NaFeAs (P4/nmm); GGA-PBE; largest site-resolved magnetic moment 2.03 μ_B; magnetization 0.00 T; absolute DOS spin polarization at E<sub>F</sub> 0.0 %; energy change from FM to the most stable non-FM ordering -85 meV per magnetic atom; vs experiment: ordered moment = 0.17 μB (for Fe)
Na2TcI6 (R-3); r²SCAN+rVV10; largest site-resolved magnetic moment 2.34 μ_B; magnetization 0.00 T; energy change from FM to the most stable non-FM ordering -11 meV per magnetic atom
HfMnCo (Imma); r²SCAN; largest site-resolved magnetic moment 2.95 μ_B; magnetization 0.94 T; absolute DOS spin polarization at E<sub>F</sub> 20 %; energy change from FM to the most stable non-FM ordering 73.8 meV per magnetic atom
Al3CrO6 (R3); r²SCAN (remark: the magnetic order is undecided); largest site-resolved magnetic moment 2.42 μ_B; magnetization 0.40 T; energy change from FM to the most stable non-FM ordering 0.0 meV per magnetic atom
beta-Cr<sub>2</sub>P<sub>2</sub>O<sub>7</sub>; r²SCAN; largest site-resolved magnetic moment 3.09 μ_B; magnetization 0.00 T; energy change from FM to the most stable non-FM ordering -9 meV per magnetic atom
Ag<sub>2</sub>IrO<sub>2</sub>(AsO<sub>4</sub>) (P-1, no. 2); r²SCAN; largest site-resolved magnetic moment 0.59 μ_B; magnetization 0.00 T; energy change from FM to the most stable non-FM ordering -6.3 meV per magnetic atom
Cs6Rb3GdTe6 (P1); GGA-PBE; largest site-resolved magnetic moment 6.96 μ_B; magnetization 0.08 T; energy change from FM to the most stable non-FM ordering 0.0 meV per magnetic atom
Cr<sub>2</sub>SiO<sub>4</sub> (Fddd, no. 70); HSE; largest site-resolved magnetic moment 3.01 μ_B; magnetization 0.00 T; energy change from FM to the most stable non-FM ordering -136 meV per magnetic atom
Fe<sub>3</sub>NBr<sub>4</sub> (P1, no. 1); r²SCAN+U+rVV10; largest site-resolved magnetic moment 3.63 μ_B; magnetization 0.00 T; energy change from FM to the most stable non-FM ordering -194 meV per magnetic atom
CoMoF<sub>6</sub> (R-3, no. 148); r²SCAN+U; largest site-resolved magnetic moment 2.65 μ_B; magnetization 0.11 T; energy change from FM to the most stable non-FM ordering -21.7 meV per magnetic atom
Mn<sub>2</sub>CoH<sub>5</sub>O (I4mm, no. 107); r²SCAN+rVV10; largest site-resolved magnetic moment 3.87 μ_B; magnetization 0.00 T; energy change from FM to the most stable non-FM ordering -135.2 meV per magnetic atom
Mn<sub>3</sub>Co<sub>6</sub>Sn<sub>2</sub>As (P-3m1, no. 164); r²SCAN; largest site-resolved magnetic moment 3.42 μ_B; magnetization 1.23 T; absolute DOS spin polarization at E<sub>F</sub> 72 %; energy change from FM to the most stable non-FM ordering 96 meV per magnetic atom
NiMn<sub>2</sub>S<sub>3</sub> (P6<sub>3</sub>22, no. 182); r²SCAN+rVV10; largest site-resolved magnetic moment 4.20 μ_B; magnetization 0.00 T; energy change from FM to the most stable non-FM ordering -67 meV per magnetic atom
Ba<sub>2</sub>Ni<sub>3</sub>Pd<sub>12</sub>Ag<sub>2</sub> (R-3m, no. 166); r²SCAN; largest site-resolved magnetic moment 1.10 μ_B; magnetization 0.17 T; absolute DOS spin polarization at E<sub>F</sub> 51 %; energy change from FM to the most stable non-FM ordering 38 meV per magnetic atom
La<sub>3</sub>FeSb<sub>6</sub> (C2, no. 5); r²SCAN; largest site-resolved magnetic moment 2.89 μ_B; magnetization 0.00 T; absolute DOS spin polarization at E<sub>F</sub> 0.0 %; energy change from FM to the most stable non-FM ordering -122.2 meV per magnetic atom
W<sub>2</sub>HBr<sub>5</sub> (Amm2, no. 38); r²SCAN+U+rVV10; largest site-resolved magnetic moment 1.09 μ_B; magnetization 0.00 T; energy change from FM to the most stable non-FM ordering -441 meV per magnetic atom
CrAsS (P2<sub>1</sub>3, no. 198); r²SCAN+rVV10; largest site-resolved magnetic moment 2.84 μ_B; magnetization 0.67 T; energy change from FM to the most stable non-FM ordering 67 meV per magnetic atom
La<sub>13</sub>Mn<sub>2</sub>Ag<sub>4</sub> (Immm, no. 71); r²SCAN; largest site-resolved magnetic moment 3.69 μ_B; magnetization 0.00 T; absolute DOS spin polarization at E<sub>F</sub> 0.0 %; energy change from FM to the most stable non-FM ordering -119 meV per magnetic atom
Fe<sub>2</sub>TiVO<sub>6</sub> (P1, no. 1); r²SCAN+U; largest site-resolved magnetic moment 3.40 μ_B; magnetization 0.00 T; energy change from FM to the most stable non-FM ordering -4 meV per magnetic atom
Mn<sub>2</sub>ZnAs<sub>2</sub> (P-4m2, no. 115); r²SCAN+rVV10; largest site-resolved magnetic moment 3.93 μ_B; magnetization 0.00 T; energy change from FM to the most stable non-FM ordering -423 meV per magnetic atom
Cs<sub>5</sub>Co<sub>2</sub>O<sub>6</sub>(O<sub>2</sub>) (C2/m, no. 12); r²SCAN+U; largest site-resolved magnetic moment 2.83 μ_B; magnetization 0.00 T; energy change from FM to the most stable non-FM ordering -116 meV per magnetic atom
CuFeSe<sub>2</sub> (P-42m, no. 111); GGA-PBE; largest site-resolved magnetic moment 2.74 μ_B; magnetization 0.00 T; energy change from FM to the most stable non-FM ordering -334 meV per magnetic atom
CsWCl<sub>4</sub> (Cmcm, no. 63); r²SCAN+U; largest site-resolved magnetic moment 1.89 μ_B; magnetization 0.00 T; energy change from FM to the most stable non-FM ordering -46 meV per magnetic atom
NiMnVO<sub>5</sub> (C2/c, no. 15); PBE+U (remark: the magnetic order is undecided); largest site-resolved magnetic moment 3.48 μ_B; magnetization 0.47 T; energy change from FM to the most stable non-FM ordering -2 meV per magnetic atom
MnCrCl<sub>6</sub> (C2, no. 5); r²SCAN+U; largest site-resolved magnetic moment 3.81 μ_B; magnetization 0.00 T; energy change from FM to the most stable non-FM ordering -2 meV per magnetic atom
Hf<sub>2</sub>MnFe<sub>4</sub>Ir (Fd-3m, no. 227); r²SCAN; largest site-resolved magnetic moment 3.53 μ_B; magnetization 1.19 T; absolute DOS spin polarization at E<sub>F</sub> 52 %; energy change from FM to the most stable non-FM ordering 83 meV per magnetic atom
NaMn2PO (P4mm); r²SCAN; largest site-resolved magnetic moment 3.63 μ_B; magnetization 0.00 T; energy change from FM to the most stable non-FM ordering -488 meV per magnetic atom
La<sub>2</sub>Lu<sub>2</sub>Ni<sub>3</sub>O<sub>9</sub> (C2/m, no. 12); r²SCAN; largest site-resolved magnetic moment 1.61 μ_B; magnetization 0.00 T; energy change from FM to the most stable non-FM ordering -63.3 meV per magnetic atom
Na2V2As2O (I4/mmm); r²SCAN; largest site-resolved magnetic moment 1.33 μ_B; magnetization 0.00 T; absolute DOS spin polarization at E<sub>F</sub> 0.0 %
ScCo (Pm-3m, no. 221); GGA-PBE; largest site-resolved magnetic moment 0.46 μ_B; magnetization 0.00 T; absolute DOS spin polarization at E<sub>F</sub> 0.0 %; energy change from FM to the most stable non-FM ordering -5.1 meV per magnetic atom
Ni3FeO4 (I4/mmm); r²SCAN+rVV10; largest site-resolved magnetic moment 3.51 μ_B
Li<sub>2</sub>MnFeO<sub>4</sub> (P-1, no. 2); r²SCAN+U; largest site-resolved magnetic moment 3.93 μ_B; magnetization 0.00 T; energy change from FM to the most stable non-FM ordering -83 meV per magnetic atom